Simulation summary

MACE-MPA-0 (machine-learned potential) run on Ti6Ru2ZnCd3 in I4mm (remark: doubtful: it relaxed to a cell whose proportions differ from the given one's by over 8%) finished: modulus of rigidity (Hill average) = 40.61 GPa, aggregate Young's modulus Y (VRH) = 108.0 GPa, highest zone-center phonon frequency of the computed cell = 245.9 cm⁻¹, formation energy referenced to the P4/mmm phases of Ti3RuZn2 and Ti3RuCd2 = 20.86 meV/atom, Poisson's ratio from the Hill-averaged bulk and shear moduli = 0.330, polycrystalline longitudinal elastic wave velocity v_l = 4.704 km/s
DFT-HSE06 run on monoclinic LaS2 in C2/m, at the lattice parameters of LaSe2 finished: theoretical energy gap = 2.87 eV
DFT-PBEsol run on monoclinic Ba3LaO4 in C2/m, -4.5% biaxial strain parallel to (001), zero out-of-plane strain finished: D(E) averaged from about 0.2 eV below to about 0.2 eV above E_F = 0.204 states/eV per atom, ΔE vs. the undeformed cell = 57.57 meV/atom, average in-plane normal stress (+ tensile, − compressive) = -11.94 GPa
DFT-HSE06 run on InGa2Zn in R-3m finished: volume = 20.1 Å³/atom
DFT (LDA) run on hexagonal RbZnBi in P-6m2 finished: D(E) averaged from about 0.2 eV below to about 0.2 eV above E_F = 0.052 states/eV per atom
r²SCAN+rVV10 run on 2H-WSe2, -2% uniaxial deformation along [0001] finished: volume = 20.4 Å³/atom [lab value: unstrained WSe2 (P63/mmc): volume 20.26 Å³/atom (diffraction)]
DFT-r2SCAN run on monoclinic GaSbO4 in P2/c finished: theoretical energy gap = 2.21 eV
PET-MAD-S 1.6 (machine-learned potential) run on tetragonal ScPd5Si in P4/mmm finished: stiffness matrix element C44 = 54.79 GPa, Poisson's ratio from the Hill-averaged bulk and shear moduli = 0.321, polycrystalline longitudinal elastic wave velocity v_l = 4.750 km/s, S-wave velocity of the polycrystalline material = 2.438 km/s, Debye temperature from elastic wave velocities = 325.9 K
vdW-DF3-opt1 run on antifluorite Ca2Si finished: volume = 29.6 Å³/atom
DFT-r2SCAN run on trigonal ZnAgCl3 in P-31m finished: effective mass of electrons = 0.35 m_e
DFT-HSE06 run on rhombohedral La2RhTe in R-3m finished: E_form = -1.32 eV per atom
r²SCAN+rVV10 run on InAuNiSn in P3m1, -0.75% biaxial strain in the (11-20) plane finished: D(E) averaged from about 0.2 eV below to about 0.2 eV above E_F = 0.458 states/eV per atom, avg. Fermi velocity v_F = 8.231 10⁵ m/s, average in-plane normal stress (+ tensile, − compressive) = -0.953 GPa